BeCdPb2As4 (space group No. 82), under uniaxial strain of -3.6% in the [110] direction / DFT (PBEsol) / atomic volume 25.6 Å³/atom
Ag2ZnSiSSe3 (space group Cm), Cm order with 50% unlike pairs / r2SCAN meta-GGA / enthalpy of formation -0.49 eV/atom
K2TaNbO6 (space group Cm), -1% uniaxial strain along [001] / TASK / computed minimum direct energy gap 3.307 eV
tantalum dioxide (space group No. 42) / r2SCAN+D3(BJ) / theoretical density 9.422 g cm⁻³ / mean nearest-neighbor separation 2.014 Å / unit-cell parameter a 2.934 Å / lattice parameter b 9.942 Å / lattice constant c 5.145 Å / average O-site bond length (3 nearest neighbors) 2.070 Å; vs experiment: TaO2 (tetragonal, P42/mnm): density 10 g/cm³ (298 K)
In2Sn7 (space group No. 162), ε_biax = -0.5% in the (0001) plane / TM / average DOS within approximately ±0.2 eV of the Fermi level 0.452 states/eV per atom
ZrTi4O10 (space group No. 164) / HSE06+D3(BJ) / computed minimum direct energy gap 4.118 eV; vs experiment: Ti0.8Zr0.2O2 (I41/amd): band gap 3.29 eV (nanostructure, UV/vis spectroscopy)
Ba4Hg2AsP3 (space group P1), P1 order with 44% unlike pairs / r2SCAN0 (remark: doubtful: it includes the strain energy of another functional's geometry) / energy difference ΔE with respect to the Cm arrangement having 44% dissimilar-atom pairs 3.075 meV/atom
HfTiGe (space group No. 129) / r2SCAN meta-GGA / unit-cell parameter a 3.793 Å / lattice constant c 7.343 Å / theoretical density 9.397 g cm⁻³ / mean nearest-neighbor separation 2.720 Å / shortest Hf–X distance (X in the first shell) 2.772 Å / distance from hafnium to the furthest atom in its first coordination sphere 2.788 Å
HfSi3C4 (space group No. 215), Imm2 ordering, 50% unlike pairs / DFT (PBEsol) / static ε_r 14.3
RaSb2O6 (space group P-31m), -1.5% biaxial strain in the (0001) plane / MGGAC / computed band gap 4.32 eV
LaMo2Si2C (space group No. 123) / MACE-MPA-0 (machine-learned potential) / enthalpy of formation -0.52 eV/atom
Ag2NiPbO4 (space group No. 10) / BEEF-vdW (remark: not the ground state) / magnetization M 0.25 μ_B/atom
Zr5CdPb3 (space group P63/mcm), +1% biaxial strain in the (0001) plane / r2SCAN meta-GGA / average DOS within approximately ±0.4 eV of the Fermi level 0.732 states/eV per atom / elastic strain energy 3.141 meV/atom / mean in-plane stress σ_∥ (positive = tensile) 2.298 GPa
GeSn4S2Te3 (space group No. 139) / DFT (PBEsol) (remark: without LO-TO splitting) / highest-frequency Γ mode without LO–TO splitting 171 cm-1
Li3GdSb2 (space group No. 164) / DFT (PBEsol) / enthalpy of formation -0.86 eV/atom
NaLi3Nb4O12 (space group No. 229) / DFT (PBEsol) / softest optical mode frequency at q = 0 (negative if unstable) -230.8 cm-1